Mn5Ga6 (Immm)
functional: PBEsol
average DOS within approximately ±0.4 eV of the Fermi level: 0.671 states/eV per atom
spin polarisation near the Fermi level: -36.02 %
Voigt–Reuss–Hill shear modulus: 47.77 GPa
VRH Young's modulus: 127.4 GPa
maximum local spin moment: 2.457 μB
Poisson's ratio (Hill): 0.334

Ag1 Ga1 S1 Se1 (#24), Cd_Ag, 1 in 10
functional: HSE06
computed widest DOS gap near the Fermi level EF: 1.602 eV
computed energy of the lowest unoccupied state relative to the highest occupied state: 0.000 eV
lab value: Ag1 Ga1 S1 Se1 (alloy, I-42d): band gap = 2.33 eV (nanostructure, UV-vis absorption edge extrapolation)

CN (Pnnm), B substituting for C, 1 in 16
functional: r2SCAN
lattice parameter along the a axis: 3.968 Å
lattice constant b: 5.296 Å
c: 2.372 Å
mean distance between the dopant and its 4 nearest neighbours: 1.539 Å
per-atom volume change ΔV/V0: 1.335 %

lead hafnium oxide (PbHfO₃) (#11), (0 1 0)-oriented surface, 6.9 Å film
functional: LAK
remark: doubtful: it includes the strain energy of another functional's geometry
surface energy γ: 0.82 J/m2

cobalt magnesium silicide Co₂MgSi (#71)
functional: r2SCAN+rVV10
average DOS within approximately ±0.4 eV of the Fermi level: 0.480 states/eV per atom

As1 In4 N2 P1 (#156), Te_P, 1 in 4
functional: HSE06
average DOS within approximately ±0.4 eV of the Fermi level: 0.060 states/eV per atom

Ta₄NiPt intermetallic (#97)
functional: EAM (force field)
elastic Debye temperature θD: 234.9 K

hafnium silicide Hf₃Si₂ (#127), Pd_Si, 1 in 12
functional: r2SCAN+SOC
average DOS within approximately ±0.4 eV of the Fermi level: 0.665 states/eV per atom